Ir2Ni (space group P-3m1), -0.75% biaxial strain in the (11-20) plane by PBEsol -> electronic density of states near the Fermi level (within about 0.2 eV) 1.277 states/eV per atom, mean Fermi velocity ⟨v_F⟩ 3.983 10⁵ m/s, elastic strain energy 3.110 meV/atom, avg. in-plane stress (+ = tension) -5.094 GPa
Al8As3Sb5 (space group R3m), R3m-type order, 25% pairs of dissimilar atoms by HSE06 -> volume 26.8 A^3/atom
Ge2TeSe (space group P4/mmm), +0.5% strain applied along the [110] axis by SCAN+rVV10 -> elastic strain energy 0.193 meV/atom, σ_uniaxial (tensile > 0) 0.880 GPa
ZrW2 intermetallic (space group P6_3/mmc), same cell size and shape as TiW2 by HSE06 -> calculated band gap 0.00 eV [lab value: unstrained ZrW2 (Fd-3m): band gap 0 eV (a metal, no gap)]
vanadium selenide (VSe) (space group P6_3/mmc) by HISS (remark: not the ground state) -> largest local magnetic moment (spin contribution) 2.753 Bohr magnetons
CaCoNi2Ga4 (space group R-3m), -1.5% biaxial strain in the (10-10) plane by MACE-MPA-0 (machine-learned potential) -> volume 15.7 A^3/atom
beta-WB (space group Cmcm), +2.4% biaxial strain in the (001) plane, other dimensions held by HSE06 -> calculated band gap 0.00 eV [lab value: unstrained WB (Cmcm): band gap 0 eV (a metal, no gap)]
Sn3SeTe2 (space group P-3m1), same cell size and shape as Ge3SeTe2 by r2SCAN -> bulk modulus K 79 GPa
Si5Ge6C (space group Pm) by r2SCAN -> average first-shell bond length around the Si site 2.333 Å
alpha-Fe, -1.6% strain applied along the [111] axis by PBEsol -> m_L (most magnetic element) 0.043 Bohr magnetons, elastic strain energy 3.308 meV/atom, σ_uniaxial (tensile > 0) -6.129 GPa
ScMnPt4 intermetallic (space group F-43m) by PBEsol+DMFT -> largest screened d-shell local moment in the paramagnetic phase 4.225 Bohr magnetons, maximum short-time (τ = 0) d-shell moment 4.287 Bohr magnetons
Mo2Se3Te (space group P-1), P-1-type order, 41% pairs of dissimilar atoms by r2SCAN (remark: doubtful: it includes the strain energy of another functional's geometry) -> ΔE_f -0.56 eV atom⁻¹
barium gallium lead oxide (BaGa2PbO6) (space group R-3) by PBEsol -> ΔE_f -1.84 eV atom⁻¹
C8H6N2S6 (space group P2_1/c), under an applied pressure of 2 GPa by r2SCAN -> directional harmonic mean hole mass ⟨1/m_h*⟩⁻¹ 0.923 m₀
CH4N2Te (space group Pnma) by HSE06+D3 -> ρ_calc 2.526 g/cm³, nearest-neighbor distance averaged over all atoms 1.189 Å, unit-cell edge length a 8.260 Å, unit-cell parameter b 9.145 Å, c-axis length 5.977 Å, average first-shell bond length around the Te site 2.097 Å
ZrRuMnAl intermetallic (space group F-43m) by MACE-MPA-0 (machine-learned potential) -> bulk modulus K 145 GPa